DFT results

Bi$_2$Te$_2$S, isolated sheet by HSE06 -> computed VBM–CBM gap 1.48 eV
MgCuP (space group Pnma), +2% biaxial strain in the (100) plane, other dimensions held by PBEsol -> lowest optical phonon frequency at Γ (imaginary shown as negative) 58.58 cm^-1
K2Hg3Ge2S8 (space group C2), +3% uniaxial strain along [100] by CHGNet 0.3.0 (machine-learned potential) -> average volume per atom 28.1 Å³ per atom; vs experiment: unstrained K2Hg3Ge2S8 (C2): volume = 25.76 Å³/atom (293 K, diffraction)
Al$_3$NbC$_4$ (space group Cmmm, #65) by r²SCAN+rVV10 -> average DOS within approximately ±0.2 eV of the Fermi level 0.493 states/eV per atom
delta-niobium nitride, lattice fixed to that of HfN by PBEsol -> elastic stiffness c44 72.98 GPa, VRH Poisson's ratio 0.303, longitudinal wave velocity of the polycrystalline aggregate 6.959 km s⁻¹, isotropic aggregate V$_S$ 3.702 km s⁻¹, elastic-constant Debye temperature T$_D$ 548.5 K; vs experiment: unstrained NbN (Fm-3m): C44 = 117 GPa (295 K, neutron scattering), Poisson's ratio = 0.26 (sound velocity), Debye temperature = 363 K (calorimetric, heat capacity); unstrained NbN (hexagonal epsilon-NbN, P63/mmc): longitudinal speed of sound = 8.77 km/s (ceramic, 300 K, ultrasonic interferometry), transverse speed of sound = 4.91 km/s (ceramic, 300 K, ultrasonic interferometry)
Zn$_8$Se$_7$Te (space group R3m, #160), ε_[0001] = -1.5%, uniaxial by PBEsol -> conduction-band effective mass 0.09 m_0
BiLuO$_3$ (space group P3m1, #156) by WC -> conduction-band effective mass 0.38 m_0
KAlF$_4$ (potassium tetrafluoroaluminate) (space group I$\bar{4}$m2, #119) by GW (G0W0@PBE) -> computed min. direct gap 10.73 eV
cubic silver oxide (space group Pn$\bar{3}$m, #224), ε$_{biax}$ = -1.6% in the (110) plane by PBEsol -> energy relative to the unstrained structure -0.313 meV/atom, mean in-plane normal stress in the tension-positive convention 0.141 GPa
V$_2$SnSiO$_8$ (space group Imm2, #44) by MACE-MPA-0 (machine-learned potential) -> average volume per atom 10.3 Å³ per atom
HfZrNb$_2$Si$_8$ (space group Imm2, #44) by MACE-MPA-0 (machine-learned potential) -> lowest optical phonon frequency at Γ (imaginary shown as negative) 99.99 cm^-1
BC8 germanium, under an applied pressure of 2 GPa by GFN1-xTB (tight binding) -> average DOS within approximately ±0.2 eV of the Fermi level 0.171 states/eV per atom
Mn5FeSn2 (space group Amm2), at 10 GPa by r2SCAN -> average DOS within approximately ±0.2 eV of the Fermi level 0.758 states/eV per atom, spin polarization near E$_F$ 12.60 %, maximum site-projected spin moment 2.065 μ_B
HgZnGaBi$_2$ (space group P2/m, #10) by PBE -> average volume per atom 28.9 Å³ per atom
ScTaMn$_4$ (space group P$\bar{6}$m2, #187), ε$_{biax}$ = +0.8% in the (0001) plane by PET-OMat-S (machine-learned potential) -> energy relative to the unstrained structure 1.322 meV/atom, mean in-plane normal stress in the tension-positive convention 1.921 GPa
NaAsF$_4$ (space group R$\bar{3}$m, #166), lattice fixed to that of NaSbF$_4$ by SCAN -> computed min. direct gap 3.986 eV
NbMnB (space group P$\bar{6}$2m, #189) by PET-OMat-S (machine-learned potential) -> Voigt–Reuss–Hill shear modulus 173.1 GPa, Hill-averaged Young's modulus 424.0 GPa, elastic stiffness c11 475.2 GPa, elastic stiffness c12 141.8 GPa, elastic stiffness c13 157.6 GPa, elastic stiffness c33 446.8 GPa
InB$_4$Sb$_5$ (space group R3m, #160) by PET-OMAD-S (machine-learned potential) -> Voigt–Reuss–Hill shear modulus 22.13 GPa, Hill-averaged Young's modulus 59.91 GPa, elastic stiffness c11 137.5 GPa, elastic stiffness c12 39.46 GPa, elastic stiffness c13 45.55 GPa, elastic stiffness c33 88.17 GPa
MoSeTe (space group P63mc), +0.8% biaxial strain in the (0001) plane by PBE+D3(BJ) -> length of lattice vector a 3.407 Å, unit-cell edge length c 13.10 Å, mass density 7.629 g/cm^3, avg. NN distance r$_{NN}$ 2.598 Å, minimum distance from Mo to its nearest neighbors 2.542 Å, longest Mo–X distance (X = first-shell neighbor) 2.710 Å
Fe (iron) (space group Fm$\bar{3}$m, #225) by PBE -> average volume per atom 10.3 Å³ per atom; vs experiment: Fe (Im-3m): volume = 11.78 Å³/atom (diffraction)
SnPbO$_2$ (space group P4mm, #99), ε$_{biax}$ = -4.5% in the (001) plane by r²SCAN+rVV10 -> lowest optical phonon frequency at Γ (imaginary shown as negative) 106.3 cm^-1
L10 CoNi, under an applied pressure of 5 GPa by MEAM (force field) (remark: without LO-TO splitting) -> highest Γ-point phonon frequency 322 cm^-1
CaZrO$_3$ (calcium zirconate) (space group Cm, #8), ε$_{biax}$ = -1.6% in the (010) plane by PBE -> conduction-band effective mass 1.26 m_0
Fe5Co4Ni (space group Cmmm), +2.4% biaxial strain in the (001) plane by PBEsol (remark: doubtful) -> energy relative to the unstrained structure 5.075 meV/atom
In$_3$Al$_3$N$_5$P (space group P3m1, #156) by PET-OMat-S (machine-learned potential) -> average volume per atom 14.4 Å³ per atom
TaNbW$_2$Se$_8$ (space group Pmm2, #25), ε$_{biax}$ = -1.2% in the (010) plane by r²SCAN+D3(BJ) -> average volume per atom 20.9 Å³ per atom
Ge$_5$Si$_3$ (space group R3m, #160), ε$_{biax}$ = +1.5% in the (0001) plane by PET-OMat-S (machine-learned potential) -> average volume per atom 23.0 Å³ per atom
1T-Li$_2$MnO$_2$ by revTPSS -> net magnetization 1.00 Bohr magnetons per atom
Cu3Zn2Al5 (space group Cm), -1.2% uniaxial strain along [001] by PBEsol+D3(BJ) -> computed VBM–CBM gap 0.00 eV
GeSnI$_4$, isolated sheet, +1.5% in-plane biaxial strain by HSE06+D3(BJ) -> computed VBM–CBM gap 2.47 eV
Hf$_2$TiO$_6$ (space group I4/mmm, #139), under an applied pressure of 8 GPa by PET-OMAD-S (machine-learned potential) -> average volume per atom 9.8 Å³ per atom
WMoGe$_2$Si$_2$ (space group Amm2, #38), ε$_{biax}$ = +0.5% in the (001) plane by PBE -> average volume per atom 14.6 Å³ per atom